Simulation summary

Compound  Space group  Case  Theory  Result  experiment
Sn2PdAg5  I4/mmm  -  r2SCAN meta-GGA  density ρ 10.03 g/cm^3; average nearest-neighbor distance 2.915 Å; unit-cell parameter a 5.829 Å; lattice constant c 8.602 Å; average distance d_avg from Pd to the 12 nearest atoms 2.957 Å; average distance d_avg from Ag to the 12 nearest atoms 2.957 Å  -
CdZn4SeTe4  R3m  -  r2SCAN meta-GGA  density ρ 5.588 g/cm^3; average nearest-neighbor distance 2.611 Å; unit-cell parameter a 4.317 Å; lattice constant c 53.20 Å; average Cd-site bond length (4 nearest neighbors) 2.777 Å  -
WN2  Fd-3m  +2.4% biaxial strain in the (001) plane  r2SCAN meta-GGA  density ρ 4.487 g/cm^3; average nearest-neighbor distance 1.855 Å; smallest first-neighbour distance of tungsten 1.855 Å; longest W bond length in the first coordination shell 1.855 Å; strain perpendicular to the (001) plane -3.547 %  unstrained WN2 (phase not stated): density = 7.7 g/cm³ (298 K)
GaLaO2S  P4mm  -  HSE06+D3  density ρ 5.446 g/cm^3; average nearest-neighbor distance 2.139 Å; unit-cell parameter a 3.840 Å; lattice constant c 5.638 Å; average La-site bond length (4 nearest neighbors) 2.392 Å  -
InS  R3m  -  r²SCAN+D3(BJ)  density ρ 4.620 g/cm^3; average nearest-neighbor distance 2.521 Å; unit-cell parameter a 3.872 Å; lattice constant c 24.40 Å; average S-site bond length (3 nearest neighbors) 2.521 Å  InS (Pnnm): density = 5.18 g/cm³
Al4PAsSb2  I-42m  -  r2SCAN meta-GGA  density ρ 3.745 g/cm^3; average nearest-neighbor distance 2.485 Å; unit-cell parameter a 5.870 Å; lattice constant c 11.77 Å; average distance d_avg from Al to the 4 nearest atoms 2.547 Å  -
AgNb6Ta  Pm-3  -  r2SCAN meta-GGA  density ρ 9.693 g/cm^3; average nearest-neighbor distance 2.682 Å; unit-cell parameter a 5.253 Å; average Ag-site bond length (12 nearest neighbors) 2.943 Å  -
Al3YO6  R-3  -  r2SCAN meta-GGA  density ρ 4.212 g/cm^3; average nearest-neighbor distance 1.904 Å; unit-cell parameter a 5.148 Å; lattice constant c 13.70 Å; average distance d_avg from Al to the 6 nearest atoms 1.948 Å  -
HfP2  P4/nmm  -  r2SCAN meta-GGA  density ρ 8.092 g/cm^3; average nearest-neighbor distance 2.614 Å; unit-cell parameter a 3.541 Å; lattice constant c 7.869 Å; average P-site bond length (first coordination sphere) 2.648 Å  HfP2 (Pnma): density = 8.165 g/cm³ (X-ray)
Pb3SnSTe2Se  Pm  -  DFT (PBEsol)  density ρ 7.638 g/cm^3; average nearest-neighbor distance 2.938 Å; unit-cell parameter a 6.330 Å; cell length b 4.360 Å; lattice constant c 8.718 Å; lattice parameter β (conventional cell) 90.72 degrees  -
KHClI  Pm  pressure: 4 GPa  r2SCAN meta-GGA  density ρ 3.346 g/cm^3; average nearest-neighbor distance 2.004 Å; smallest first-neighbour distance of potassium 3.116 Å; longest K bond length in the first coordination shell 3.440 Å; relative change in volume ΔV/V0 -32.27 %  -
ZnZrSc  P4/nmm  -  r2SCAN meta-GGA  density ρ 5.425 g/cm^3; average nearest-neighbor distance 2.895 Å; unit-cell parameter a 3.265 Å; lattice constant c 11.57 Å; average Zn-site bond length (12 nearest neighbors) 3.025 Å  -
Sc6CuAuIn4  I4/mmm  -  r2SCAN meta-GGA  density ρ 6.515 g/cm^3; average nearest-neighbor distance 2.982 Å; unit-cell parameter a 4.717 Å; lattice constant c 22.67 Å; average distance d_avg from Au to the 8 nearest atoms 2.868 Å; average distance d_avg from Cu to the 8 nearest atoms 2.868 Å  -
YNa2RbCl6  R3  -  DFT (PBEsol)  density ρ 2.515 g/cm^3; average nearest-neighbor distance 2.712 Å; unit-cell parameter a 7.142 Å; lattice constant c 19.42 Å; average Rb-site bond length (6 nearest neighbors) 3.247 Å  -
AgRbCsCl7  I-4m2  -  r2SCAN meta-GGA  density ρ 3.118 g/cm^3; average nearest-neighbor distance 2.607 Å; unit-cell parameter a 7.645 Å; lattice constant c 10.47 Å; average distance d_avg from Cs to the 12 nearest atoms 3.799 Å; average distance d_avg from Rb to the 12 nearest atoms 3.799 Å  -
LaGe  Pnma  -  DFT (PBEsol)  density ρ 6.784 g/cm^3; average nearest-neighbor distance 2.895 Å; unit-cell parameter a 8.408 Å; cell length b 4.082 Å; lattice constant c 6.034 Å; average Ge-site bond length (2 nearest neighbors) 2.657 Å  a = 8.467, b = 4.13, c = 6.11 Å (polycrystal, powder X-ray diffraction, on the paper's own axes)
cubic AlNaCs2F6  Fm-3m  biaxial ε∥ = -1%, (001) plane  HSE06 hybrid DFT  density ρ 4.400 g/cm^3; average nearest-neighbor distance 2.142 Å; smallest first-neighbour distance of aluminum 1.835 Å; longest Al bond length in the first coordination shell 1.837 Å; strain perpendicular to the (001) plane 1.563 %  -
Ga5Hf  Cmmm  -  r2SCAN meta-GGA  density ρ 8.524 g/cm^3; average nearest-neighbor distance 2.782 Å; unit-cell parameter a 3.985 Å; cell length b 13.33 Å; lattice constant c 3.867 Å; average Ga-site bond length (12 nearest neighbors) 2.907 Å  -
PbSiC  Cm  -  r2SCAN meta-GGA  density ρ 6.083 g/cm^3; average nearest-neighbor distance 2.037 Å; unit-cell parameter a 11.21 Å; cell length b 3.164 Å; lattice constant c 8.123 Å; average Pb-site bond length (first coordination sphere) 2.995 Å  -
TaCs3Te2Po2  Fmm2  -  HSE06 hybrid DFT  density ρ 5.064 g/cm^3; average nearest-neighbor distance 3.082 Å; unit-cell parameter a 11.84 Å; cell length b 14.51 Å; lattice constant c 9.565 Å; average Te-site bond length (first coordination sphere) 2.596 Å  -
NbTiAl  Imma  -  r2SCAN meta-GGA  density ρ 5.516 g/cm^3; average nearest-neighbor distance 2.708 Å; unit-cell parameter a 4.960 Å; cell length b 5.298 Å; lattice constant c 7.687 Å; average Ti-site bond length (6 nearest neighbors) 2.589 Å  -
SrAu2Al3  P6/mmm  -  r2SCAN meta-GGA  density ρ 7.812 g/cm^3; average nearest-neighbor distance 2.795 Å; unit-cell parameter a 5.673 Å; lattice constant c 4.290 Å; average Au-site bond length (6 nearest neighbors) 2.699 Å  -
MoCs2OF5  I4mm  -  HSE06 hybrid DFT  density ρ 3.909 g/cm^3; average nearest-neighbor distance 2.182 Å  -
AlCuRh2  Fm-3m  -  r2SCAN meta-GGA  density ρ 9.495 g/cm^3; average nearest-neighbor distance 2.563 Å; unit-cell parameter a 5.918 Å; average Al-site bond length (8 nearest neighbors) 2.563 Å  -